DFT results

CoIr$_{5}$Cu$_{2}$Al$_{6}$ [Pm]; r²SCAN; density of states within about 0.4 eV of the Fermi level 0.560 states/eV per atom; spin polarisation near the Fermi level -14.35 %; largest spin moment on one atom 1.827 μB
K$_{2}$SrThSe$_{4}$ [P2/m], neutral Se vacancy (next to 3 K, 1 Sr and 2 Th), 32-atom cell, chemical potentials of the pure elements; PBEsol; defect formation energy 4.61 eV
InSnBr$_{3}$ [R-3]; PBEsol (remark: doubtful); mean electron mass 0.67 m_e
NaLiMn$_{2}$Cl$_{6}$ [R3]; DD-RSH-CAM; net moment 1.00 μB/atom
RbSn$_{2}$Cl$_{5}$ [I4/mcm]; PBEsol; energy of formation -1.33 eV/atom
ScV4Ru5 [P4/mmm], (110) surface, 4.2 Å film; HISS; theoretical band gap 0.00 eV
Hf2ZrPd4Si4 [C2/m]; HSE06; theoretical gap between filled and empty levels 0.000 eV
RuIrO$_{4}$ [Cmmm], neutral O self-interstitial, 24-atom cell, chemical potentials of the pure elements; SevenNet-l3i5 (machine-learned potential); defect formation energy 2.28 eV
Ta$_{2}$Mo$_{2}$SSe$_{6}$I [Cm], pair arrangement: intermediate; r²SCAN+D3(BJ) (remark: doubtful: the average over energy may be far from the value at the Fermi level itself, and can even change the other way); density of states within about 0.4 eV of the Fermi level 0.346 states/eV per atom
Sc6GeAs2Te3 [P-1], neutral Ge-on-Sc antisite (next to 3 As and 3 Te), 36-atom cell; optB88-vdW; density of states within about 0.4 eV of the Fermi level 0.379 states/eV per atom
NbW3S5Te3 [P3m1], N substituting for S (site 3 of 5), 1 in 15; rVV10; substitution energy 1.74 eV
Hf3Zr2S6Se4 [P3m1], Sc substituting for Zr (next to 6 S), 1 in 6; r²SCAN+D3(BJ); substitution energy 0.68 eV
LaIr$_{2}$GaGe [P4/nmm], (100) face, 10.5-Å-thick slab; r²SCAN+D3(BJ); density of states within about 0.2 eV of the Fermi level 0.558 states/eV per atom
MoNi$_{7}$ [Fm-3m]; r²SCAN; density of states within about 0.4 eV of the Fermi level 1.157 states/eV per atom; spin polarisation near the Fermi level -30.40 %; largest spin moment on one atom 0.929 μB
Cu2Mn2Ga2Se5S [P1]; r²SCAN (remark: not the ground state); net moment 0.83 μB/atom
Ti$_{3}$Ni$_{3}$Ge$_{2}$Si [P-62m], (10-10) face, 5.3-Å-thick slab; PET-OMat-S (machine-learned potential); surface energy 2.07 J/m2
Ga$_{5}$Al$_{2}$P$_{5}$As$_{2}$ [Cm], neutral P vacancy (site 4 of 5), supercell of 28 atoms; r²SCAN; mean outward shift of the defect site's first shell of neighbours -0.165 Å; largest shift of a host atom 0.646 Å
CsCdTlCl$_{6}$ [P312], (11-20) face, 13.6-Å-thick slab; HSE06; theoretical band gap 3.41 eV
BaSb$_{2}$B$_{2}$O$_{7}$ [R32]; HSE06; lattice constant a 5.084 Å; lattice constant c 22.26 Å; density 5.143 g/cm³; mean distance to the nearest neighbour 1.666 Å; mean distance from Sb to its 3 nearest neighbours 1.953 Å
ZrBrCl, sheet; r²SCAN; ionization energy 4.64 eV
InGa$_{3}$N$_{2}$Sb$_{2}$ [R3m], neutral Sb on the In site, 32-atom cell, chemical potentials of the pure elements; r²SCAN+D3(BJ)-ATM+SOC (remark: doubtful: it includes the strain energy of another functional's geometry); defect formation energy 1.44 eV
MgHg$_{3}$Te$_{4}$ [R3m], (11-20) face, 9.2-Å-thick slab; HSE06 (remark: doubtful: it includes the strain energy of another functional's geometry); surface energy 0.18 J/m2
M'-type YTaO$_{4}$, Sc incorporated on the Ta sublattice, 1 in every 4 substituted; GW (G₀W₀@HSE06); theoretical widest gap near the Fermi level 3.678 eV; theoretical gap between filled and empty levels 2.404 eV; vs experiment: YTaO4 (P2/c): optical gap = 5.1 eV (at an unstated temperature, from absorption and luminescence, on a powder)
Fe7CoB4 [Amm2], Cu substituting for Fe (site 2 of 5), 1 in 21; r²SCAN; density of states within about 0.4 eV of the Fermi level 0.473 states/eV per atom; spin polarisation near the Fermi level -46.59 %; net spin moment of the cell 50.16 μB; largest spin moment on one atom 2.651 μB